Calculations on tetragonal Ba₂TiReO₆ (P4/mmm, no. 123) with r2SCANh yield a cell volume per atom of 13 Å3/atom.
Calculations on Ba2EuO2I2 (I4/mmm) with r2SCAN+U yield a valence energy difference E(3+) − E(2+) of 1.14 eV per ion and a relative volume decrease for the 2+ → 3+ valence transition of 3.1 %.
Calculations on monoclinic Li₃LuI₆ (C2, no. 5) with r2SCAN+rVV10 yield a net magnetic moment μ of 0.0 Bohr magnetons per atom.
Calculations on monoclinic Ba₂BeBiN (P2₁/m, no. 11) with r2SCAN+rVV10 yield a cell volume per atom of 34 Å3/atom.
With derived from the RPA on formation and cohesion (on PBEsol's orbitals), we obtain for Heusler MgNi₂Sn a random-phase approximation (RPA) formation energy E_f normalized per Mg atom of -1.23 eV.
Calculations on monoclinic Cu₂Be₃S₄ (C2, no. 5) with DFT-r2SCAN yield a ΔE_f of -0.8 eV atom⁻¹.
With DFT-PBE, we obtain for MgZn2-type DyMg₂ a ΔE_f of -0.1 eV atom⁻¹.
With r2SCAN+U, we obtain for orthorhombic NiTeO₃·H₂O (Cmc2₁, no. 36) a theoretical density of 3.98 g/cm³ and an energy above the convex hull of competing phases of 18 meV/atom.
Calculations on tetragonal BaNbO₂N (P4mm, no. 99) with r2SCAN+rVV10 yield a net magnetic moment μ of 0.0 Bohr magnetons per atom.
With r2SCAN+U, we obtain for tetragonal K₃MgNi₂F₉ (P4/mmm, no. 123) a max. atomic moment of 1.74 Bohr magnetons, a magnetisation μ_0M of 0.00 T and an energetic preference for ferromagnetism over the lowest-lying alternative ordering of -61 meV per magnetic atom.
Calculations on tetragonal WOF₄ (I4, no. 79) with r2SCAN+U+rVV10 yield a calculated band-gap energy of 5.2 eV.
With DFT-HSE06, we obtain for rhombohedral Al₉O₃N₇ (R3m, no. 160) a calculated direct band gap of 4.89 eV.
Calculations on tetragonal YbOBr (P4/nmm, no. 129) with r2SCAN+rVV10 (remark: the magnetic order is undecided) yield a max. atomic moment of 0.91 Bohr magnetons, a magnetisation μ_0M of 0.20 T and an energetic preference for ferromagnetism over the lowest-lying alternative ordering of 0.0 meV per magnetic atom.
Calculations on orthorhombic SrCrO₂ (Amm2, no. 38) with r2SCAN+U yield a calculated band-gap energy of 1.5 eV.
With DFT-r2SCAN, we obtain for La2RhAu (Amm2) a shear elastic modulus of 21 GPa and a Young's modulus of elasticity of 56 GPa.
Calculations on tetragonal Rb₅OCl₃ (P4/mmm, no. 123) with DFT-r2SCAN yield a net magnetic moment μ of 0.0 Bohr magnetons per atom.
Calculations on cubic CsFeO₂ (Fd3̄m, no. 227) with r2SCAN+U yield a theoretical density of 4.71 g/cm³ and an energy above the convex hull of competing phases of 22 meV/atom.
With r2SCAN+rVV10, we obtain for CsKSr2Cl6 (Pmc21) a calculated band-gap energy of 6.0 eV.
With DFT-HSE06, we obtain for Sr2Hf2Ta2O11 (P21/c) a ΔE_f of -3.3 eV atom⁻¹.
With DFT-r2SCAN, we obtain for rhombohedral UTc₂B₆ (R3̄m, no. 166) a shear elastic modulus of 210 GPa and a Young's modulus of elasticity of 501 GPa.
With DFT-PBE, we obtain for hexagonal Rb₃Tl₃Cr₂Se₆ (P6̄2m, no. 189) a ΔE_f of -0.7 eV atom⁻¹.
Calculations on trigonal LiCrTe₂ (P3̄m1, no. 164) with DFT-r2SCAN yield a max. atomic moment of 3.21 Bohr magnetons, a magnetisation μ_0M of 0.00 T and an energetic preference for ferromagnetism over the lowest-lying alternative ordering of -3 meV per magnetic atom. In experiments on LiCrTe2 (P-3m1), the ordered moment is 2.36 μB (for Cr, 4 K, neutron powder diffraction).
With DFT-r2SCAN, we obtain for trigonal KTlSeO₃ (P3̄, no. 147) a cell volume per atom of 20 Å3/atom.
With DFT-r2SCAN, we obtain for tetragonal Mn₂TlAsTe (I4mm, no. 107) a cell volume per atom of 26 Å3/atom.